Calculated properties

| compound | symmetry | system | functional | remark | result | observed |
|---|---|---|---|---|---|---|
| Cu5As | Cmmm | - | PBEsol | - | calculated density 8.984 g/cc; average nearest-neighbour interatomic distance 2.536 angstrom; length of lattice vector a 3.634 angstrom; cell parameter along the b axis 11.00 angstrom; lattice constant c 3.632 angstrom; first-shell ⟨d⟩ at the Cu site 2.703 angstrom | - |
| Li3CrMo2O6 | C2/m | - | PBEsol | not the ground state; without LO-TO splitting | highest optical phonon frequency at Γ 651 cm⁻¹ | - |
| B1 C1 Rh6 Sm2 | Fm-3m, No. 225 | - | HSE06 | - | DOS within ~0.4 eV of E_F 0.972 states/eV per atom; spin polarization near the Fermi level 86.05 %; maximum local spin moment 5.250 Bohr magnetons | - |
| L11 PtCu | - | +4.5% biaxial strain in the (11-20) plane | MEAM (force field) | - | V/N 14.6 A^3/atom | - |
| Ag3 Au4 | I4/mmm, No. 139 | - | r²SCAN | - | V/N 17.4 A^3/atom | - |
| Cu1 La2 Pt1 | Amm2, No. 38 | - | LDA | - | V/N 23.6 A^3/atom | - |
| Sc4TiVCo6 | C2/m | - | PBEsol+SOC | doubtful: the result may owe much to the strain of another method's geometry | maximum local spin moment 0.802 Bohr magnetons | - |
| NbNi2Si2 | Fmmm | - | PBEsol | - | DOS within ~0.4 eV of E_F 0.572 states/eV per atom | - |
| Al5 P4 Sb1 | I-4, No. 82 | -1.5% biaxial strain in the (001) plane | r²SCAN | - | V/N 21.7 A^3/atom | - |
| Mg4 S2 Se1 Te1 | Pm, No. 6 | - | vdW-DF3-opt1 | - | V/N 25.8 A^3/atom | - |
| orthorhombic KNbO3 | - | - | r2SCAN+D3(BJ)-ATM | without LO-TO splitting | highest optical phonon frequency at Γ 598 cm⁻¹ | highest zone-centre phonon = 601 cm⁻¹ (orthorhombic perovskite, ceramic, Raman) |
| Mo2 Ta1 Ti1 W4 | P-4m2, No. 115 | - | PBEsol | without LO-TO splitting | highest optical phonon frequency at Γ 301 cm⁻¹ | - |
| In2 Te1 | Cmcm, No. 63 | +1% biaxial strain in the (100) plane | PBEsol | - | V/N 29.8 A^3/atom | - |
| Ag2 Mg1 Se4 Ti1 | I-4, No. 82 | - | r²SCAN | - | V/N 26.1 A^3/atom | - |
| Al1 Ba1 Li2 S4 | I222, No. 23 | - | r2SCAN+SOC | - | V/N 22.5 A^3/atom | - |
| KBaSb | P63/mmc | - | PET-OMAD-S (machine-learned potential) | - | E_f -0.82 eV/atom | - |
| r-BN | R3m | -1% uniaxial strain along [11-20] | HSE06 | - | calculated min. direct gap 6.152 eV | BN (hexagonal layered, P63/mmc): smallest direct gap = 6.36 eV (film, 300 K, photocurrent excitation spectroscopy) |
| C6 Ge1 Si5 | C222, No. 21 | - | RS-DDH | - | calculated band gap E_g 2.35 eV | - |
| Ir5 W1 | Cmmm, No. 65 | - | HSE06 | - | elastic Debye temperature θ_D 450.3 K | - |
| Mo1 Nb1 Si1 | Ima2, No. 46 | - | PET-MAD-S 1.6 (machine-learned potential) | - | V/N 15.3 A^3/atom | - |
| Sc2AsPSe6Te2 | P1 | - | PET-OMat-S (machine-learned potential) | - | bulk modulus 21 GPa | - |
| Al2 As1 Bi3 Ga2 | P3m1, No. 156 | - | optPBE-vdW | - | lowest q = 0 optical phonon frequency ν_opt (minus sign if imaginary) 24.55 cm⁻¹ | - |
| AuIn2 | Fm-3m | +1% biaxial strain in the (110) plane, other dimensions held | PBEsol | - | calculated band gap E_g 0.00 eV | unstrained AuIn2 (Fm-3m): band gap = 0 eV (a metal, no gap) |
| Ag1 H3 Rb1 | I4/mmm, No. 139 | - | HSE06 | - | bulk modulus 13 GPa | - |
| Ti1 V3 | Fm-3m, No. 225 | - | PBEsol | without LO-TO splitting | highest optical phonon frequency at Γ 247 cm⁻¹ | - |
| B1 La1 Ni1 Rh2 | P4/mmm, No. 123 | - | MACE-MPA-0 (machine-learned potential) | - | lowest q = 0 optical phonon frequency ν_opt (minus sign if imaginary) 16.27 cm⁻¹ | - |
| Al3 Co1 Pt2 Ti3 | P-62m, No. 189 | - | HISS | - | V/N 14.8 A^3/atom | - |
| As2 Pb1 S4 | R-3m, No. 166 | - | r2SCAN+rVV10+SOC | - | V/N 21.7 A^3/atom | As2 Pb1 S4 (Pnma): volume = 23.16 Å³/atom (diffraction) |
| C5 Ge1 Si6 | P31m, No. 157 | +4.5% shear strain between [1-100] and [0001] | B1WC | - | calculated min. direct gap 2.257 eV | - |
| Cd1 Cs1 Na1 Te2 | I-4m2, No. 119 | - | LDA | - | V/N 33.0 A^3/atom | - |
| Al3 B1 N4 | P-43m, No. 215 | +0.5% biaxial strain in the (110) plane | DD-RSH-CAM | - | calculated band gap E_g 5.49 eV | - |
| Ni2 Sn1 Ti1 | Fm-3m, No. 225 | - | PBEsol+DMFT | - | largest screened d-shell local moment in the paramagnetic phase 0.115 Bohr magnetons; maximum equal-time d-shell moment 1.621 Bohr magnetons; mass enhancement factor 1.287 | - |